Computed values

Calculations on NbFe₂In (space group Fm3̄m, no. 225) with HSE06 hybrid DFT yield a density of states within about 0.4 eV of the Fermi level of 0.001 states/eV per atom.
With DFT (PBEsol), we obtain for a substitutional K impurity at the Ca site (KCa) in infinite-layer CaCuO₂ (1 out of 8) a density of states within about 0.4 eV of the Fermi level of 0.277 states/eV per atom.
With r2SCAN+rVV10+SOC, we obtain for Ti₅ZnAl₂ (space group C2/m, no. 12) a density of states within about 0.4 eV of the Fermi level of 0.917 states/eV per atom.
With HSE06 hybrid DFT, we obtain for a substitutional Sn impurity at the C site (SnC) (next to 1 Si and 3 W) in WSi₂C₃ (space group P3m1, no. 156) (8.33% Sn doping) (remark: doubtful: the cells may differ in a second way, such as a distortion that only some of them made, so their differences needn't come from the stated change) a density of states within about 0.4 eV of the Fermi level of 0.095 states/eV per atom.
Calculations on a substitutional Na impurity at the Si site (NaSi) in Mn5Si3-type Ti₅Si₃ (1 out of 12) with r2SCAN+D3(BJ)-ATM yield a density of states within about 0.4 eV of the Fermi level of 0.736 states/eV per atom.
With DFT (PBEsol), we obtain for Ge substituting for Si (site 1 of 2) in CaLaAg4Si4 (space group P4/mmm) (1 in 16) a density of states within about 0.4 eV of the Fermi level of 0.277 states/eV per atom.
Calculations on La₂Pt₄Ga₃Si (space group C222, no. 21) with optPBE-vdW yield a density of states within about 0.4 eV of the Fermi level of 0.535 states/eV per atom.
With DFT (PBEsol), we obtain for a neutral Ag vacancy (VAg) in BaAg₂ZnF₈ (space group P1̄, no. 2) (36-atom supercell) a density of states within about 0.4 eV of the Fermi level of 0.345 states/eV per atom.
With DFT (PBEsol), we obtain for Zn substituting for Pd in L12 TiPd3 (space group Pm-3m) (1 in 24) a density of states within about 0.4 eV of the Fermi level of 1.101 states/eV per atom.
With vdW-DF3-opt2, we obtain for a neutral Be vacancy (VBe) (12-fold site) in Be₁₂Nb (space group I4/mmm, no. 139) (52-atom supercell) a density of states within about 0.4 eV of the Fermi level of 0.203 states/eV per atom.
With mBEEF, we obtain for a substitutional Au impurity at the Pt site (AuPt) (7-fold site) in SrPt₃Si₂ (space group P6₃/mmc, no. 194) (1 out of 18) (remark: doubtful) a density of states within about 0.4 eV of the Fermi level of 0.367 states/eV per atom.
With r2SCAN meta-GGA, we obtain for Zr2TaSe6 (space group P-1) a density of states within about 0.4 eV of the Fermi level of 0.330 states/eV per atom.
Calculations on a substitutional vanadium impurity at the Nb site in 2H-NbSe₂ (1 out of 8) with DFT-LDA yield a density of states within about 0.4 eV of the Fermi level of 0.712 states/eV per atom, a spin polarisation near the Fermi level of -0.73 %, a net spin moment of the cell of 2.115 μB and a largest spin moment on one atom of 1.314 μB.
Calculations on Ba₂Pd₄CuSn₃ (space group P4̄m2, no. 115) with DFT (PBEsol) yield a density of states within about 0.4 eV of the Fermi level of 0.572 states/eV per atom.
Calculations on a substitutional P impurity at the S site (PS) (site 3 of 4) in PtSSe (space group P3m1, no. 156) (25% P doping) with r2SCAN+rVV10 yield a density of states within about 0.4 eV of the Fermi level of 0.198 states/eV per atom.
Experiment gives FePt (P4/mmm) an ordered moment of 2.8 μB (for Fe, by neutron diffraction, on a bulk sample). Calculations on L10 FePt (space group P4/mmm, no. 123) with MS1 yield a density of states within about 0.4 eV of the Fermi level of 0.632 states/eV per atom, a spin polarisation near the Fermi level of -46.34 % and a largest spin moment on one atom of 3.182 μB.
With DFT-LDA, we obtain for a neutral Fe antisite on the In site (FeIn) in Ti₆FeIn₂ (space group P6̄2m, no. 189) (27-atom supercell) a density of states within about 0.4 eV of the Fermi level of 1.327 states/eV per atom.
With AM05, we obtain for a neutral native Cr interstitial (Crᵢ) in TaCr₃S₈ (space group R3̄m, no. 166) (24-atom supercell) a density of states within about 0.4 eV of the Fermi level of 0.425 states/eV per atom, a spin polarisation near the Fermi level of 63.35 %, a net spin moment of the cell of 19.38 μB and a largest spin moment on one atom of 2.987 μB.
Calculations on Zr2N2Te (space group P-3m1) with DFT (PBEsol) yield a density of states within about 0.4 eV of the Fermi level of 0.134 states/eV per atom.
With HSE06 hybrid DFT, we obtain for a substitutional Fe impurity at the vanadium site (Fe_V) in Nb₂VW (space group P4/mmm, no. 123) (1 out of 8) (remark: not the ground state; doubtful) a density of states within about 0.4 eV of the Fermi level of 0.931 states/eV per atom.
With N12, we obtain for a substitutional Hf impurity at the vanadium site (Hf_V) in TaVPt₆ (space group P4/mmm, no. 123) (1 out of 4) a density of states within about 0.4 eV of the Fermi level of 0.688 states/eV per atom, a spin polarisation near the Fermi level of 59.06 %, a net spin moment of the cell of 7.316 μB and a largest spin moment on one atom of 1.921 μB.
Calculations on a substitutional Ag impurity at the Pd site (AgPd) (next to 8 Pd and 4 Ta) in TaPd₇ (space group C2/m, no. 12) (1 out of 28) with r2SCAN+D3(BJ)-ATM+SOC yield a density of states within about 0.4 eV of the Fermi level of 0.497 states/eV per atom.
Calculations on BaPt₂CuGa₄ (space group R3̄m, no. 166) with DFT (PBEsol) yield a density of states within about 0.4 eV of the Fermi level of 0.424 states/eV per atom.
With r2SCAN meta-GGA, we obtain for a substitutional Si impurity at the Ga site (SiGa) in Sr₅Ga₂Bi (space group Fmmm, no. 69) (1 out of 8) a density of states within about 0.4 eV of the Fermi level of 0.750 states/eV per atom.
With DFT (PBEsol), we obtain for a substitutional Sb impurity at the Sn site (SbSn) in PtPd₉Sn₂ (space group P4/mmm, no. 123) (1 out of 8) a density of states within about 0.4 eV of the Fermi level of 0.902 states/eV per atom.
With OFR2, we obtain for NbMoCr₃C₂ (space group Cm, no. 8) a density of states within about 0.4 eV of the Fermi level of 0.669 states/eV per atom and an energy of mixing from Mo2Cr3C2 and Nb2Cr3C2 in the C2/m structure of 3.934 meV/atom.
With r2SCAN+SOC, we obtain for a neutral Pt vacancy (VPt) (site 2 of 4) in Sr₃Pt₈Zn (space group Cm, no. 8) (36-atom supercell) a density of states within about 0.4 eV of the Fermi level of 0.495 states/eV per atom.
With HSE06 hybrid DFT, we obtain for a substitutional Se impurity at the Ir site (SeIr) in pyrite IrO₂ (6.25% Se doping) a density of states within about 0.4 eV of the Fermi level of 0.437 states/eV per atom.
Measurements on Fe3Pt (Pm-3m) find an ordered moment of 2.7 μB (ordered fcc, for Fe). Calculations on L12 Fe₃Pt with BEEF-vdW yield a density of states within about 0.4 eV of the Fermi level of 1.109 states/eV per atom, a spin polarisation near the Fermi level of -44.66 % and a largest spin moment on one atom of 2.639 μB.
Calculations on Cs₂TlMnCl₆ (space group Fm3̄m, no. 225) with r2SCAN meta-GGA yield a density of states within about 0.4 eV of the Fermi level of 0.164 states/eV per atom, a spin polarisation near the Fermi level of 95.95 % and a largest spin moment on one atom of 4.050 μB.
Calculations on TiV₅Pt₂ (space group P4̄m2, no. 115) with r2SCAN meta-GGA yield a density of states within about 0.4 eV of the Fermi level of 1.031 states/eV per atom, a shear modulus (Hill average) of 110.1 GPa, a Young's modulus (Hill average) of 284.0 GPa, an energy of mixing from Ti3Pt and V3Pt in the Pm-3n structure of -10.19 meV/atom, a Poisson's ratio (Hill average) of 0.289 and a longitudinal speed of sound in a polycrystal of 6.015 km/s.
Calculations on Ca₅Ga₂Al (space group Fmmm, no. 69) with HSE06 hybrid DFT yield a density of states within about 0.4 eV of the Fermi level of 0.552 states/eV per atom.